monoclinic Ba3LaO4 (C2/m, No. 12), -4.5% biaxial strain parallel to (001), zero out-of-plane strain by r2SCAN -> mean nearest-neighbor separation 2.519 angstrom, distance from lanthanum to the closest atom in its first coordination shell 2.444 angstrom, longest La bond length in the first coordination shell 2.482 angstrom
tetragonal NaLiTe (P4/nmm, No. 129) by MACE-MPA-0 (machine-learned potential) (remark: without LO-TO splitting) -> highest Γ-point phonon frequency 338 cm⁻¹
tetragonal MnZnSe2 (P-4m2, No. 115) by r2SCAN -> largest local magnetic moment (spin contribution) 4.110 μ_B
Zn4InGaO7 (P63/mmc), +1% uniaxial strain along [1-100] by r2SCAN -> unit-cell edge length a 3.300 angstrom, c 32.76 angstrom, density 6.044 g cm⁻³, mean nearest-neighbor separation 1.969 angstrom, distance from zinc to the closest atom in its first coordination shell 1.957 angstrom, longest Zn bond length in the first coordination shell 1.994 angstrom; vs experimental value: unstrained Zn4InGaO7 (P63/mmc): a = 3.285, c = 32.906 Å (single crystal, single-crystal XRD)
monoclinic Rb2LiIrI5Br (Cm, No. 8) by r2SCAN -> CBM effective mass 0.90 m₀
hexagonal Ti6InGe (P-6m2, No. 187) by SCAN+rVV10 -> enthalpy of formation -0.34 eV atom⁻¹
orthorhombic yttrium niobate (YNbO4) (Cmmm, No. 65) by SCAN+rVV10 -> enthalpy of formation -3.41 eV atom⁻¹
hexagonal Nb4B2SnAs (P-6m2, No. 187) by PBEsol -> DOS within ~0.2 eV of E_F 0.395 states/eV per atom, G_H 108.3 GPa, Hill Young's modulus E_H 271.2 GPa, elastic stiffness constant C11 288.9 GPa, elastic stiffness constant C12 107.5 GPa, elastic stiffness constant C13 136.4 GPa
trigonal SrLaAg2Si2 (P-3m1, No. 164), lattice parameters set to SrLaAg2Ge2 values by MS-PBEl -> calculated band gap 0.00 eV
tetragonal Y2MoO6 (I-42m, No. 121) by PBEsol -> elastic stiffness constant C33 215.9 GPa, elastic stiffness constant C44 23.79 GPa, Poisson's ratio (Hill) 0.373, longitudinal wave velocity of the polycrystalline aggregate 6.087 km/s, polycrystalline shear wave velocity 2.737 km/s, θ_D from the mean sound velocity 381.4 K
hexagonal ZrZnIn (P63/mmc, No. 194) by MS0 -> enthalpy of formation -0.22 eV atom⁻¹
orthorhombic Sc2AlN3 (Immm, No. 71) by r2SCAN -> enthalpy of formation -1.86 eV atom⁻¹
tetragonal Ti2Rh (I4/mmm, No. 139) by PET-OMAD-S (machine-learned potential) (remark: without LO-TO splitting) -> highest Γ-point phonon frequency 332 cm⁻¹
orthorhombic InAlB2N4 (Pmm2, No. 25) by r2SCAN (remark: without LO-TO splitting) -> highest Γ-point phonon frequency 918 cm⁻¹
chalcopyrite silver aluminium telluride, +1.6% [110] uniaxial strain by PET-OMAD-S (machine-learned potential) -> cell volume per atom 30.1 Å3/atom; vs experimental value: unstrained AgAlTe2 (I-42d): volume 29.31 Å³/atom (diffraction)
Lu3AgO6 (P2/m) by PBEsol (remark: doubtful) -> static dielectric constant 23.0
tetragonal BePbSb2 (I-42d, No. 122) by r2SCAN -> DOS within ~0.4 eV of E_F 0.137 states/eV per atom, maximum phonon frequency at Γ (simulation cell) 468.9 cm⁻¹
orthorhombic TaCo2 (Cmmm, No. 65) by r2SCAN (remark: without LO-TO splitting) -> highest Γ-point phonon frequency 288 cm⁻¹
NbNiCo4 (F-43m), on the lattice of NbIrCo4 by PBEsol (remark: without LO-TO splitting) -> highest Γ-point phonon frequency 386 cm⁻¹
hexagonal FeNiSb (P-62m, No. 189) by r2SCAN (remark: not the ground state) -> density 8.471 g cm⁻³, mean nearest-neighbor separation 2.547 angstrom, unit-cell edge length a 6.261 angstrom, c 4.093 angstrom, average bond length from Sb to its 9 closest atoms 2.635 angstrom
tetragonal FeAgO4 (I-4, No. 82), lattice parameters set to RuAgO4 values by optB86b-vdW -> net magnetization 0.17 Bohr magnetons per atom
rhombohedral PdCdF6 (R-3, No. 148) by r2SCAN -> lowest optical phonon frequency at Γ (imaginary shown as negative) 122.0 cm⁻¹
C15 TiCo2 (Fd-3m, No. 227), +3% isotropic strain within the (110) plane by PET-MAD-S 1.6 (machine-learned potential) -> lowest optical phonon frequency at Γ (imaginary shown as negative) -48.26 cm⁻¹
orthorhombic TiPdIn (Cmcm, No. 63), lattice parameters set to HfPdIn values by HISS -> DOS within ~0.2 eV of E_F 0.358 states/eV per atom, spin polarization P close to the Fermi level -1.70 %, largest local magnetic moment (spin contribution) 1.227 μ_B